At the r2SCAN meta-GGA level, hexagonal VN (P6₃/mmc, #194) (no spin) shows an energy of formation of -1.2 eV per atom. As measured, VN (Fm-3m) has a formation enthalpy of -217.1 kJ/mol (combustion calorimetry).

According to DFT (PBE), epsilon-Fe₃N has an energy of formation of -0.1 eV per atom.

According to r2SCAN meta-GGA, tavorite-type LiV(PO₄)F has an energy of formation of -2.7 eV per atom.

According to r2SCAN meta-GGA, elpasolite Rb₂NaAlF₆ (Fm3̄m, #225) has an energy of formation of -3.5 eV per atom.

At the r2SCAN+D4 level, orthorhombic LaNb₃O₆ (Immm, #71) shows an energy of formation of -2.9 eV per atom.

According to r2SCAN meta-GGA, orthorhombic ThTa₂N₄ (Pmm2, #25) has an energy of formation of -1.4 eV per atom.

According to r2SCAN+U, NiScO3 (Cmcm) has an energy of formation of -2.3 eV per atom.

According to r2SCAN meta-GGA, orthorhombic NaIO₄ (P2₁2₁2, #18) has an energy of formation of -0.6 eV per atom. As measured, NaIO4 (I41/a) has a formation enthalpy of -429.28 kJ/mol (298 K).

At the r2SCAN meta-GGA level, trigonal Cs₇FeO₂ (P3, #143) shows an energy of formation of -0.7 eV per atom.

At the r2SCAN meta-GGA level, SrTi(BO3)2 (P63/m) shows an energy of formation of -3.0 eV per atom.

At the r2SCANh level, tetragonal Fe₂GeS₄ (I4̄2m, #121) shows an energy of formation of -0.5 eV per atom.

At the r2SCAN meta-GGA level, monoclinic KFeCoAs₂ (P2₁/m, #11) shows an energy of formation of -0.4 eV per atom.

According to r2SCAN meta-GGA, LiVMoO4 (Imma) has an energy of formation of -2.3 eV per atom.

According to r2SCAN+D4, tetragonal As₄O₉F₂ (I4/m, #87) has an energy of formation of -1.4 eV per atom.

According to r2SCAN+U, Mg4MnO5 (I4/m) has an energy of formation of -2.8 eV per atom.

At the r2SCAN+U level, triclinic Mn₇V₂O₁₀ (P1̄, #2) shows an energy of formation of -2.1 eV per atom.